First-principles data

[DFT (LDA)] tetragonal calcium cadmium tin chloride Ca2CdSnCl8 (P4mm, No. 99), at 4.5 GPa: V/N = 23.0 A^3/atom
[PET-OMAD-S (machine-learned potential)] monoclinic Cu7In3 intermetallic (C2, No. 5), -2% uniaxial strain along [010]: V/N = 14.2 A^3/atom [lab value: unstrained Cu7In3 (P-1): volume 14.67 Å³/atom (diffraction)]
[PET-OMAD-S (machine-learned potential)] rhombohedral TiSiO4 (titanium orthosilicate) (R-3m, No. 166), at 8 GPa: V/N = 19.0 A^3/atom
[DFT-PBE] tetragonal Ta2Nb2CuAgAl10 (I4/mmm, No. 139), +3% biaxial strain in the (001) plane: V/N = 16.9 A^3/atom
[DFT-PBEsol] rhombohedral ordered Ge0.75Si0.25 (R3m, No. 160): V/N = 22.3 A^3/atom
[r2SCAN+SOC] Nb2CGa MAX phase (P63/mmc): V/N = 14.4 A^3/atom
[DFT-r2SCAN] InGa2AlSb4 (Pmm2), at 4 GPa: V/N = 28.5 A^3/atom
[revPBE+D3(BJ)] hawleyite (cadmium monosulfide): V/N = 25.0 A^3/atom [lab value: volume 24.81 Å³/atom (diffraction)]
[rigid-ion Morse (force field)] MgZnO2 (P3m1), +2% biaxial strain in the (10-10) plane: V/N = 12.0 A^3/atom
[DFT-PBE] trigonal Ta2Mo3CN4 (P3m1, No. 156): V/N = 10.6 A^3/atom
[DFT (LDA)] rutile tin(IV) oxide (P42/mnm, No. 136), +1% biaxial strain in the (110) plane: V/N = 11.9 A^3/atom [lab value: unstrained SnO2 (P42/mnm): volume 11.92 Å³/atom (diffraction)]
[DFT (LDA)] InSb (P4/nmm): V/N = 26.6 A^3/atom [lab value: InSb (F-43m): volume 34.12 Å³/atom (diffraction)]
[DFT-PBE] monoclinic Ag2In2Sn intermetallic (Cm, No. 8), +2% biaxial strain in the (100) plane: V/N = 23.2 A^3/atom
[DFT-PBEsol] orthorhombic BiP3Se2Te4 (Imm2, No. 44), at 4 GPa: V/N = 23.0 A^3/atom
[WC] tetragonal lanthanum nickel silicide LaNiSi (I41md, No. 109): V/N = 19.7 A^3/atom
[PET-OMat-S (machine-learned potential)] rhombohedral cesium hafnium tin chloride Cs4HfSnCl12 (R-3m, No. 166), -1.5% biaxial strain in the (10-10) plane: V/N = 33.9 A^3/atom
[PET-OMAD-S (machine-learned potential)] tetragonal RhCuAl4 intermetallic (I422, No. 97), -1% uniaxial strain along [001]: V/N = 14.8 A^3/atom
[PET-OMat-S (machine-learned potential)] monoclinic LuSbPNF2 (Pm, No. 6): V/N = 18.4 A^3/atom
[MACE-MPA-0 (machine-learned potential)] cubic barium difluoride: V/N = 20.9 A^3/atom [lab value: volume 19.86 Å³/atom (diffraction)]
[PBE+D3(BJ)] Zn2In2S5 (P-3m1): V/N = 19.3 A^3/atom [lab value: Zn2In2S5 (R3m): volume 22.00 Å³/atom (diffraction)]
[DFT (LDA)] hexagonal aluminum vanadium carbide AlVC2 (P63mc, No. 186): V/N = 11.2 A^3/atom
[DFT-PBEsol] monoclinic ordered Sc2Se1.5Te1.5 (C2, No. 5): V/N = 25.2 A^3/atom
[DFT-PBE] WAs2 (C2/m), -1.6% biaxial strain in the (010) plane: V/N = 17.0 A^3/atom
[DFT-r2SCAN] tetragonal Fe4Co3Ni intermetallic (I4/mmm, No. 139): V/N = 11.5 A^3/atom
[PET-OMAD-S (machine-learned potential)] K2PtCl4 (P4/mmm): V/N = 28.5 A^3/atom [lab value: volume 29.23 Å³/atom (diffraction)]
[PBE+D3(BJ)] monoclinic Mo2Re2S5Se3 (Cm, No. 8), +1.2% biaxial strain in the (100) plane: V/N = 18.2 A^3/atom
[DFT-PBEsol] orthorhombic GeAs2S2Te2 (Imm2, No. 44), at 4 GPa: V/N = 22.1 A^3/atom
[GFN1-xTB (tight binding)] anti-CdI2-type dititanium monoxide (P-3m1, No. 164), at 4 GPa: V/N = 12.3 A^3/atom
[DFT-PBE] trigonal lanthanum yttrium oxide La5YO9 (P3m1, No. 156), -1.2% biaxial strain in the (0001) plane: V/N = 16.0 A^3/atom
[DFT-PBEsol] PbSi6C7 (R3m), -0.5% biaxial strain in the (0001) plane: V/N = 11.2 A^3/atom
[SevenNet-l3i5 (machine-learned potential)] monoclinic TaSbO5 (Pm, No. 6), -1.5% biaxial strain in the (001) plane: V/N = 13.8 A^3/atom
[DFT-PBEsol] chalcopyrite magnesium silicon nitride (I-42d, No. 122), +1.6% uniaxial strain along [001]: V/N = 10.6 A^3/atom